First-principles data

YCr2AlO6 (R3), R3 order with 100% unlike pairs | HSE06 | volume 10.3 Å³ per atom
Fe3Si (Fm-3m, no. 225) | HSE06 (remark: doubtful) | volume 11.9 Å³ per atom [measured: volume 11.34 Å³/atom (diffraction)]
InAl5As4P2 (P3m1) | r²SCAN | volume 22.9 Å³ per atom
YB6 (Pm-3m, no. 221) | r²SCAN | volume 9.8 Å³ per atom